Calculations on Ge4O3F9 (R3) with r2SCAN+rVV10 yield an atomic volume of 12 Å3/atom.

With r2SCAN, we obtain for AlCd2AgTe4 (I-4) an atomic volume of 33 Å3/atom.

Calculations on the (102) Cu4KS3 surface (P4/mmm) with r2SCAN yield a workfunction of 4.7 eV.

With r2SCAN+rVV10, we obtain for Nb2O3F3 (P-3m1) an atomic volume of 17 Å3/atom.

Calculations on the (013) surface of NbNiOs (Pnma) (no spin) with r2SCAN yield a surface energy of 2.6 J m-2.

With r2SCAN+DMFT at 600 K with a fixed double counting, paramagnetic, with an assumed rate for phonons, we obtain for Fe3Mg2Si3N8 (P-4) (double counting: fixed, bands: r2scan, kelvin: 600) (remark: sensitive to the assumed scattering) a paramagnetic-state thermoelectric power at 600 K from dynamical mean-field theory of 32 uV/K.

With r2SCAN's bands fitted to HSE06's (with spin-orbit coupling), we obtain for LiMgPdSn-type AlCoFeTi (temperature: 300, bands: hse06, carriers: holes, doping: 19) a band gap used in the calculation (HSE06 with spin-orbit coupling) of 1.43 eV.

Calculations on the (30-32) surface of hexagonal Pd2Ge (P-62m) with r2SCAN yield a surface energy of 1.3 J m-2.

Calculations on Nb2CH (P3m1) with r2SCAN, harmonic yield a lowest optical phonon frequency ω_opt(Γ) in r2SCAN (< 0 if imaginary) of 181 1/cm, a highest Γ-point phonon frequency without LO-TO splitting (r2SCAN) of 1533 1/cm, a DFT (r2SCAN) frequency of the lowest-lying period-doubling lattice mode (imaginary taken as negative) of 71 1/cm, a wavenumber of the largest imaginary mode at the r²SCAN level (written as negative, 0 if absent) of 0 1/cm, a highest phonon frequency calculated with r2SCAN of 1542 1/cm and a r²SCAN mean phonon frequency of 564 1/cm.

With r2SCAN, we obtain for PtLi2H2 (I4/mmm) an atomic volume of 10 Å3/atom.

Calculations on WSb6O12 (R-3) with r2SCAN yield an atomic volume of 17 Å3/atom.

Calculations on Ba5In2Se8 (Cmcm) with r2SCAN+rVV10 yield a magnetization M of 0.0 μB per atom.

With r2SCAN, we obtain for TiBa2RbO4F (I4/mcm) a static k value of 13.

Calculations on WTiO5 (I4) with r2SCAN+U yield a magnetization M of 0.0 μB per atom.

With HSE06, we obtain for Ga2CuAgTe2Se2 (C2) a computed smallest direct gap of 1.19 eV.

Calculations on V3Pb4KO12 (P63) with r2SCAN+U yield a B0 of 42 GPa.

Calculations on Al5Ga4InSb8As2 (P2) with r2SCANh yield a magnetization M of 0.0 μB per atom.

With r2SCAN, we obtain for TaTi2Hf3N6 (P-6m2) an atomic volume of 11 Å3/atom.

With r2SCAN+rVV10, we obtain for Zn2HgRb2GeTe6 (C2/c) a shear modulus G of 7 GPa and a modulus of elasticity in tension of 19 GPa.

With Boltzmann equation in PET-MAD, on a structure that the potential relaxed and DFT didn't, we obtain for TiZnCu2Se4 (I-4) (temperature: 300) a coherence fraction κC/κL at 300 K (MLIP, BTE) of 3.08 %, a 4ph share of the total scattering rate of heat-carrying phonons at 300 K (phonon BTE with an ML potential) of 20.6 %, a thermal-conductivity-weighted median phonon mean free path at 300 K from the BTE with a machine-learning interatomic potential of 143.0 nm, a MLIP lattice thermal conductivity in the a direction at 300 K from the phonon BTE of 3.54 W/(m·K), a lattice thermal conductivity along the b axis at 300 K from the Boltzmann transport equation with a machine-learning potential of 3.54 W/(m·K) and a lattice thermal conductivity κL in the c direction at 300 K from the phonon BTE with a machine learning interatomic potential of 3.60 W/(m·K).

Calculations on IrTaSi (Pnma) (no spin) with HSE06 yield an atomic volume of 15 Å3/atom. In experiments on IrTaSi (Pnma), the volume is 14.64 Å³/atom (diffraction).

With r2SCAN, we obtain for the (001) surface of BaPt2Be2 (I4/mmm) a workfunction of 1.7 eV.

Calculations on Mn3H2F8 (C2/m) with r2SCAN+U yield a formation energy from the elements of -2.5 eV atom⁻¹.

With r2SCAN, we obtain for Pd2Rh2Sr5Ge4H5F (I-4m2) a current spin polarisation (positive for majority spin) of 0.00 %, a smallest principal plasma frequency of 0.04 eV, a highest Drude plasma frequency along any direction of 2.93 eV, a resistivity × mean free path (ρλ) of 36.1 10⁻¹⁶ Ω m², a ρλ figure of merit along the optimum axis of 24.1 10⁻¹⁶ Ω m² and a root-mean-square Fermi speed ⟨v_F²⟩^(1/2) of 3.72 10⁵ m/s.